## MgZnSi2Sb3P [P1], -1.6% uniaxial strain along [001]
HSE06 results
maximum distance from Si to its first-shell neighbors: 2.597 Å
average strain perpendicular to the loading direction: 0.423 %

## TaHfSi2P2 [P4mm], on the lattice of TaNbSi2P2
AM05 results
mean density of states in a window of roughly ±0.2 eV centred on EF: 0.200 states/eV per atom

## orthorhombic ordered In₀.₈Ga₀.₂As [Imm2, #44], -3% uniaxial strain along [100]
rev-vdW-DF2 results
calculated electronic band gap: 0.0 eV
measured: In0.8Ga0.2As (alloy, zinc blende, F-43m): band gap = 0.55 eV (film, 77 K, photoluminescence)

## orthorhombic LaCuC₂ [Cmcm, #63]
PBEsol results
remark: without LO-TO splitting
highest-frequency Γ mode without LO–TO splitting: 1320 cm^-1